Simulation summary

Pt2 S3 Se3 V1 [P3m1] by GGA-PBEsol (remark: doubtful: it includes the strain energy of another functional's geometry) → formation energy -0.5 eV/atom
In3 Ni2 [P-3m1] by GGA-PBE → formation energy -0.2 eV/atom [observed: formation enthalpy -103.6 kJ/mol (298.15 K, experimental value quoted from Schmid)]
N1 W1 [P6₃/mmc] by GGA-PBEsol → formation energy -0.4 eV/atom [observed: N1 W1 (δ, WC-type, P-6m2): formation enthalpy -24.5 kJ/mol, or -0.127 eV/atom (298 K)]
O3 Rb1 W1 [Pm-3m] by r2SCAN meta-GGA → formation energy -2.2 eV/atom
Rb2SnF6 [Fm-3m] by DFT-LDA (remark: doubtful: it includes the strain energy of another functional's geometry) → formation energy -2.9 eV/atom
ordered Ta₀.₂₅Nb₀.₇₅P [Pmm2] by GGA-PBE (remark: doubtful: it includes the strain energy of another functional's geometry) → formation energy -1.0 eV/atom
Li1 Mn1 O4 Sn1 [Pmc2₁], spins ferromagnetic by PW91 (remark: doubtful: it includes the strain energy of another functional's geometry) → formation energy -1.7 eV/atom
ordered NbS₀.₅Se₁.₅ [P3m1] by DFT-LDA (remark: doubtful: it includes the strain energy of another functional's geometry) → formation energy -1.0 eV/atom
Hf1 S3 Se5 Sn3 [P3m1] by DFT-LDA (remark: doubtful: it includes the strain energy of another functional's geometry) → formation energy -0.6 eV/atom
O5 W1 Zr1 [Pmm2] by GGA-PBE → formation energy -2.5 eV/atom
Li1 Ni1 O9 P3 [R3] by GGA-PBE → formation energy -2.0 eV/atom
C2 Ga1 Nb1 [P6₃mc] by r2SCAN meta-GGA → formation energy 0.2 eV/atom